CaIn2O6Si [Cc, monoclinic], at a pressure of 8 GPa by PBEsol => cell volume per atom 12.1 Å³/atom
Ca4SSb2 [I4/mmm, tetragonal] by HSE06 => cell volume per atom 31.0 Å³/atom
Al2AsB3P4 [R3m, rhombohedral] by r2SCAN => cell volume per atom 15.4 Å³/atom
Y2PdGe6 [Amm2] by r2SCAN => cell volume per atom 20.0 Å³/atom
KP2TlZn2 [P-3m1, trigonal] by r²SCAN-L => cell volume per atom 23.9 Å³/atom
N3NiSr3 [Cmcm, orthorhombic] by PBEsol => cell volume per atom 17.2 Å³/atom
ZrNiGa [P-62m] by SevenNet-l3i5 (machine-learned potential) => cell volume per atom 15.9 Å³/atom
Au5Nb3 [P4/mmm, tetragonal] by BEEF-vdW => cell volume per atom 18.3 Å³/atom
Ba4SbTe2I [Cmme] by HSE06 => cell volume per atom 44.4 Å³/atom
Fe3Pd [P2/m] by PBEsol => cell volume per atom 12.4 Å³/atom [expt.: Fe3Pd (Pm-3m): volume 13.91 Å³/atom (diffraction)]
Fe2Si2Th [I4/mmm, tetragonal] by r2SCAN => cell volume per atom 15.6 Å³/atom
BiBr6CsSn [P-31m, trigonal] by HSE06 => cell volume per atom 43.6 Å³/atom
CrRhTa2V2 [P2/m, monoclinic] by PET-OMat-S (machine-learned potential) => cell volume per atom 14.9 Å³/atom
AuBa4Pt2Zn [P-6m2, hexagonal], +1.6% (11-20) biaxial strain by WC => cell volume per atom 36.3 Å³/atom
AsLaSbY [R3m, rhombohedral] by HISS => cell volume per atom 29.6 Å³/atom
CrPtAl [P63/mmc] by PBEsol (remark: not the ground state) => cell volume per atom 14.3 Å³/atom